Simulation summary

WSi3C4 (P3m1) | GFN1-xTB (tight binding) | DOS near EF (about ±0.4 eV) 0.217 states/eV per atom
orthorhombic W2Mo (Cmme), +3.6% biaxial strain in the (001) plane | DFT-LDA | volume per atom 16.0 Å^3/atom
NaCl-type argentous fluoride | MS2 (remark: doubtful) | DOS near EF (about ±0.2 eV) 0.177 states/eV per atom
TaSiCSn (Pmm2), at 2.5 GPa | DFT (r2SCAN) | DOS near EF (about ±0.2 eV) 0.517 states/eV per atom | average band velocity magnitude at EF 3.929 10⁵ m/s
monoclinic Nb3W3C2N4 (Cm), +1.5% biaxial strain in the (001) plane | DFT (r2SCAN) | largest N–ligand distance in the first coordination shell 2.280 angstrom | (001) out-of-plane strain -0.921 %
In4Te2SeS (Cm), -2.25% biaxial strain in the (100) plane | DFT (PBE) | cell length a 11.87 angstrom | cell parameter along the b axis 6.819 angstrom | cell parameter along the c axis 8.164 angstrom | D_calc 5.640 g/cm^3 | average nearest-neighbour interatomic distance 2.795 angstrom | minimum first-shell coordination distance d_min of Se 2.654 angstrom
monoclinic ordered Sn0.625Ge0.375O (Cm), at 1.5 GPa | rev-vdW-DF2 | cell length a 4.877 angstrom | cell parameter along the b axis 4.651 angstrom | cell parameter along the c axis 22.60 angstrom | D_calc 6.086 g/cm^3 | average nearest-neighbour interatomic distance 2.030 angstrom | minimum first-shell coordination distance d_min of O 1.923 angstrom
LaNi2SnSi (I4mm) | DFT (PBE) | volume per atom 18.7 Å^3/atom
orthorhombic Ni2CuSn (Amm2), at 4.5 GPa | DFT (PBE) | cell length a 4.259 angstrom | cell parameter along the b axis 5.303 angstrom | cell parameter along the c axis 9.258 angstrom | D_calc 9.518 g/cm^3 | average nearest-neighbour interatomic distance 2.557 angstrom | minimum first-shell coordination distance d_min of Cu 2.469 angstrom
hexagonal common salt (NaCl) (P63/mmc), started as P-62m | GW (G₀W₀@PBE) | theoretical electronic band gap 7.15 eV [experiment: NaCl (NaCl type, Fm-3m): band gap = 8.5 eV]
rhombohedral strontium titanium trioxide (SrTiO3) (R3m) | MACE-MPA-0 (machine-learned potential) | volume per atom 12.4 Å^3/atom [experiment: SrTiO3 (Pm-3m): volume = 11.91 Å³/atom (diffraction)]
HgAu2SiS4, sheet | DFT (PBE) | average nearest-neighbour interatomic distance 2.255 angstrom | height difference Δz between the highest and lowest atoms 4.933 angstrom | cell length a 6.749 angstrom | cell parameter along the b axis 7.787 angstrom | mean distance d_avg of the 6 nearest atoms from the Hg site 2.817 angstrom
SnSiO4 (F222) | HSE06@PBE | theoretical lowest direct bandgap 4.247 eV
trigonal Lu2ScMg9 (P-3m1) | RPBE | DOS near EF (about ±0.4 eV) 0.795 states/eV per atom | modulus of rigidity (Hill average) 15.26 GPa | isotropic Young's modulus in the Voigt–Reuss–Hill (VRH) scheme 40.70 GPa | elastic stiffness constant C11 81.53 GPa | elastic stiffness constant C12 27.22 GPa | elastic stiffness constant C13 14.17 GPa
RbCuAlN2 (P-4m2) | DFT-LDA | DOS near EF (about ±0.2 eV) 0.682 states/eV per atom | degree of spin polarisation around EF 7.47 % | largest local magnetic moment (spin contribution) 0.081 Bohr magnetons
trigonal ordered ZnSe0.5Te0.5 (P3m1) | SCAN | theoretical electronic band gap 0.95 eV [experiment: ZnSe0.5Te0.5 (alloy, F-43m): band gap = 2.3 eV]
Si3C2Ge (I-4m2) | DFT (r2SCAN) | DOS near EF (about ±0.2 eV) 0.184 states/eV per atom
B3 beryllium selenide, -2.4% uniaxial strain along [111] | PBE+D3(BJ) (remark: without LO-TO splitting) | highest-frequency Γ mode without LO–TO splitting 542 1/cm [experiment: BeSe (F-43m): highest zone-centre phonon = 501 cm⁻¹ (film, Raman scattering)]
defect chalcopyrite mercury selenogallate (I-4) | GLLB-SC | theoretical lowest direct bandgap 1.715 eV [experiment: smallest direct gap = 1.95 eV (thiogallate, 300 K, optical)]
alpha-cristobalite-like carbon dioxide, -3.6% biaxial strain in the (001) plane, other dimensions held | DFT (r2SCAN) | me* 0.82 m_0
trigonal InBN2 (P3m1) | DFT (PBE) | volume per atom 10.7 Å^3/atom
trigonal Ta3NbS7Se (P3m1) | DFT-LDA (remark: doubtful: it includes the strain energy of another functional's geometry) | heat of formation -1.17 eV/atom
monoclinic InGaO3 (Cm) | DFT (PBE) | volume per atom 12.5 Å^3/atom [experiment: InGaO3 (P63/mmc): volume = 11.42 Å³/atom (diffraction)]
Ba2OsGaO6 (Fm-3m) | DFT (r2SCAN) (remark: not the ground state) | volume per atom 12.8 Å^3/atom
zinc-blende gallium monoarsenide | SevenNet-0 (machine-learned potential) | volume per atom 23.8 Å^3/atom [experiment: volume = 22.59 Å³/atom (diffraction)]
Hg2SeTe (R3m) | DFT (PBEsol) | elastic stiffness constant C44 11.90 GPa | VRH Poisson's ratio 0.364 | longitudinal sound speed in the polycrystalline material 2.832 km/s | S-wave velocity of the polycrystalline material 1.308 km/s | θD from the mean sound velocity 138.7 K
tetragonal NaKCoF4 (I4mm) | PET-OMat-S (machine-learned potential) | min. optical phonon freq. at Γ (imag. as negative) -77.79 1/cm
Pt2CuAl6 (P-3m1), at 2 GPa | DFT (r2SCAN) | cell length a 4.088 angstrom | cell parameter along the c axis 10.22 angstrom | D_calc 6.912 g/cm^3 | average nearest-neighbour interatomic distance 2.506 angstrom | minimum first-shell coordination distance d_min of Al 2.481 angstrom | largest Al–ligand distance in the first coordination shell 2.982 angstrom
rhombohedral SrGaSb (R3) | DFT (PBEsol) | D_calc 5.174 g/cm^3 | average nearest-neighbour interatomic distance 2.819 angstrom | cell length a 10.17 angstrom | cell parameter along the c axis 12.00 angstrom | mean distance d_avg of the 3 nearest atoms from the Ga site 2.602 angstrom
cubic ordered Hf0.5Zr0.5Nb2 (F-43m) | PET-OMat-S (machine-learned potential) | volume per atom 20.2 Å^3/atom
trigonal ordered WS0.5Se1.5 (P3m1) | PBE+D3(BJ) | volume per atom 19.2 Å^3/atom
Y2Mn2O7 (Fd-3m) | DFT-LDA | largest local magnetic moment (spin contribution) 2.957 Bohr magnetons